DFT results

DFT-LDA predicts that ZnP$_2$ in P6$_3$/mmc (on the lattice of HgP2) (remark: without LO-TO splitting) has a maximum zone-center phonon frequency (no LO-TO splitting) of 500 1/cm. r2SCAN meta-GGA predicts that TiFe$_2$Co$_2$Au in Imm2 (+2% biaxial strain in the (001) plane) (remark: doubtful; without LO-TO splitting) has a maximum zone-center phonon frequency (no LO-TO splitting) of 320 1/cm. DFT (PBEsol) gives phenacite-type Ge$_3$N$_4$ (+2.4% shear strain between [1-100] and [11-20]) (remark: without LO-TO splitting) a maximum zone-center phonon frequency (no LO-TO splitting) of 891 1/cm. Experiment gives unstrained Ge3N4 (Fd-3m) a highest zone-centre phonon of 856 cm⁻¹ (powder, Raman spectroscopy). r2SCAN meta-GGA predicts that Ag$_2$HgCl$_2$Br$_2$ in C2 (+3.38% shear strain between [001] and [010]) (remark: without LO-TO splitting) has a maximum zone-center phonon frequency (no LO-TO splitting) of 218 1/cm. r2SCAN meta-GGA predicts that Y$_2$CN$_2$O$_2$ in P-3m1 (-1.5% biaxial strain in the (0001) plane) (remark: without LO-TO splitting) has a maximum zone-center phonon frequency (no LO-TO splitting) of 2177 1/cm. DFT (PBEsol) predicts that V2Fe in P-3m1 (on the lattice of V2Ru) (remark: without LO-TO splitting) has a maximum zone-center phonon frequency (no LO-TO splitting) of 266 1/cm. PET-OMat-S (machine-learned potential) predicts that SnSi$_4$C in Imm2 (at 4 GPa) (remark: without LO-TO splitting) has a maximum zone-center phonon frequency (no LO-TO splitting) of 565 1/cm. r2SCAN meta-GGA predicts that AgCu2I4 in P-42m (-1.2% biaxial strain in the (001) plane) (remark: without LO-TO splitting) has a maximum zone-center phonon frequency (no LO-TO splitting) of 157 1/cm. DFT (PBEsol) predicts that NiAu$_2$In$_4$ in R-3m (on the lattice of PdAu2In4) (remark: without LO-TO splitting) has a maximum zone-center phonon frequency (no LO-TO splitting) of 208 1/cm. HSE06 hybrid DFT gives Hf$_2$RuCu in Fm-3m (+0.8% uniaxial strain along [110]) (remark: without LO-TO splitting) a maximum zone-center phonon frequency (no LO-TO splitting) of 163 1/cm. DFT-LDA predicts that PbCdSSe in P6$_3$mc (on the lattice of HgCdSSe) (remark: without LO-TO splitting) has a maximum zone-center phonon frequency (no LO-TO splitting) of 336 1/cm. DFT (PBEsol) predicts that CsTaF$_6$ in Fm-3m (remark: without LO-TO splitting) has a maximum zone-center phonon frequency (no LO-TO splitting) of 682 1/cm. PET-OMAD-S (machine-learned potential) gives AlB$_4$N$_5$ in I-4 (remark: without LO-TO splitting) a maximum zone-center phonon frequency (no LO-TO splitting) of 1029 1/cm. bond-order (force field) gives ordered Cd$_{0.4}$Zn$_{0.6}$Te in I-4m2 (+2.4% shear strain between [100] and [001]) (remark: without LO-TO splitting) a maximum zone-center phonon frequency (no LO-TO splitting) of 237 1/cm. DFT (PBEsol) predicts that CaLaRu$_2$Sn$_2$ in P4mm (remark: without LO-TO splitting) has a maximum zone-center phonon frequency (no LO-TO splitting) of 220 1/cm. PET-MAD-S 1.6+D3(BJ) (machine-learned potential) gives Ga$_7$As$_6$N in I-4m2 (remark: without LO-TO splitting) a maximum zone-center phonon frequency (no LO-TO splitting) of 458 1/cm.